DFT results

Task: estimate the r2SCAN+rVV10 result for sodium hexachlorotantalate in P$\bar{3}$1c.
Answer: atomic volume 25.5 Å3/atom
Experiment gives NaTaCl6 (P21/c) a volume of 26.33 Å³/atom (diffraction).

Task: estimate the r2SCAN+rVV10 result for caesium tetraiodoaluminate in I$\bar{4}$.
Answer: mass density 4.26 g/cc, energy relative to the most stable decomposition products -87 meV atom⁻¹ and cohesive energy of the solid 2.90 eV per atom

Q: What does hybrid DFT (HSE06) give for CsYCoSe$_{3}$ (cesium yttrium cobalt selenide) in Cmcm?
A: The computed E$_{g}$ (direct) is 2.37 eV.

Task: estimate the r2SCAN+rVV10 result for K$_{3}$LiTi$_{4}$O$_{10}$ (potassium lithium titanium oxide) in Cmcm.
Answer: bulk modulus B 92 GPa

Task: estimate the hybrid DFT (HSE06) result for silver tetrathioarsenate in I$\bar{4}$2m.
Answer: formation energy -0.16 eV per atom

Task: estimate the DFT (r2SCAN) result for KLiZrF$_{6}$ (potassium lithium zirconium fluoride) in Immm.
Answer: magnetization M 0.00 μB/atom

Task: estimate the DFT (r2SCAN) result for Fe$_{3}$As (iron arsenide) in Pm$\bar{3}$m.
Answer: mass density 7.89 g/cc, energy relative to the most stable decomposition products 7 meV atom⁻¹, cohesive energy of the solid 4.27 eV per atom and electronic density of states at the Fermi level N(E$_{F}$) 0.39 per eV per atom

Q: What does PBEsol+DMFT at 600 K with a fixed double counting give for TiMnGe (titanium manganese germanide) in P$\bar{6}$2m (double counting: fixed, kelvin: 600)?
A: The minimum of the magnetic-ion character at the VBM and at the CBM (DMFT, 0 if gapless or if the gap is set by a wide band) is 0.0 % and the mean long-time local moment on manganese in dynamical mean-field theory is 2.1 μB.

Q: What does DFT (r2SCAN) give for half-Heusler TiRhBi?
A: The formation energy is -0.60 eV per atom.

Task: estimate the DFT (r2SCAN) result for LaNi4Cu in P-6m2.
Answer: formation energy -0.22 eV per atom
In the lab, LaNi4Cu (P6/mmm) shows a formation enthalpy of -34.2 kcal/mol, or -0.247 eV/atom (298 K, aluminum solution calorimetry).

Task: estimate the r2SCAN+rVV10 result for BiCmBr6 in R-3.
Answer: formation energy -1.34 eV per atom

Q: What does r2SCAN+D4 give for SbSeCl$_{9}$ in C2/m?
A: The formation energy is -0.72 eV per atom.